Simulation summary

compound; space group; case; functional; remark; result; measured
HgCsFCl2; #11; O-for-F substitution (O_F), 1 out of 6; HSE06; doubtful; computed largest gap near EF 2.799 eV; -
Sn2ZrS2Se4; #156; Bi-for-Sn substitution (Bi_Sn) (next to 3 S and 3 Se), 1 out of 8; SCAN0; doubtful; "computed largest gap near EF 0.612 eV; cell spin magnetic moment 0.500 μB; largest single-site spin moment (m_max) 0.056 μB"; -
Hg3As2Cl2; #2; Se-for-Cl substitution (Se_Cl), 1 out of 10; r2SCAN+D3(BJ); -; "computed largest gap near EF 0.761 eV; computed energy gap between occupied and unoccupied states 0.000 eV"; -
LiCrS2; C2/m; neutral Li vacancy, 32-atom cell; HSE06; doubtful: the k-mesh, or the interpolation on it, may be too coarse; computed largest gap near EF 2.058 eV; -
cinnabar (mercury(II) sulfide); -; -; LDA; -; "computed largest gap near EF 1.292 eV; computed energy gap between occupied and unoccupied states 1.292 eV"; band gap 2.0 eV
3R-CuScO2; -; -; LC-ωPBE; -; "computed largest gap near EF 8.766 eV; computed energy gap between occupied and unoccupied states 8.766 eV"; optical gap 3.88 eV (3-layer polytype, powder, UV-vis absorption spectra)
Al5GaAs3Sb3; #25; -; rSCAN; -; "computed largest gap near EF 1.027 eV; computed energy gap between occupied and unoccupied states 1.027 eV"; -
In5Ga3P4As4; Cm; neutral Ga vacancy (site 3 of 3), 32-atom cell; GGA-PBEsol; -; "computed largest gap near EF 0.213 eV; computed energy gap between occupied and unoccupied states 0.000 eV"; -
Sn2K2S5; #15; neutral vacancy on the S sublattice (V_S) (site 3 of 3), supercell of 36 atoms; r²SCAN; -; "computed largest gap near EF 1.541 eV; computed energy gap between occupied and unoccupied states 1.541 eV"; undoped Sn2K2S5 (monoclinic, C2/c): band gap 2.36 eV
RbSO4F; P-1; -; PBE0; -; "computed largest gap near EF 6.614 eV; computed energy gap between occupied and unoccupied states 6.614 eV"; -
LaAcRb2S4; #10; Cl-for-S substitution (Cl_S) (next to 2 Ac, 1 La and 3 Rb), 1 out of 16; TM; -; "computed largest gap near EF 2.663 eV; computed energy gap between occupied and unoccupied states 0.000 eV"; -
ferroelectric lithium metatantalate; -; Au-for-Ta substitution (Au_Ta), 1 out of 14; HSE06; -; "computed largest gap near EF 3.514 eV; computed energy gap between occupied and unoccupied states 3.514 eV"; undoped LiTaO3 (R3c): band gap 4.7 eV
ordered Mg0.5Cd0.25Zn0.25O; #123; neutral vacancy on the Mg sublattice (V_Mg) (site 1 of 2), supercell of 32 atoms; HSE06; -; "computed largest gap near EF 1.976 eV; computed energy gap between occupied and unoccupied states 0.000 eV; cell spin magnetic moment 1.998 μB; largest single-site spin moment (m_max) 0.276 μB"; -
TiLi2TeO6; #146; Cd-for-Li substitution (Cd_Li) (3-fold site), 1 out of 8; HSE06; -; "computed largest gap near EF 3.691 eV; computed energy gap between occupied and unoccupied states 0.000 eV"; undoped TiLi2TeO6 (Pnn2): band gap 3.67 eV
ZnSr2O3; #71; -; HSE06; -; "computed largest gap near EF 2.409 eV; computed energy gap between occupied and unoccupied states 2.409 eV"; -
Bi2O2Se; I4/mmm; Fe substituting for Bi, 1 in 10; HSE06; -; "computed largest gap near EF 1.101 eV; computed energy gap between occupied and unoccupied states 1.101 eV; cell spin magnetic moment 5 μB; largest single-site spin moment (m_max) 4.018 μB"; -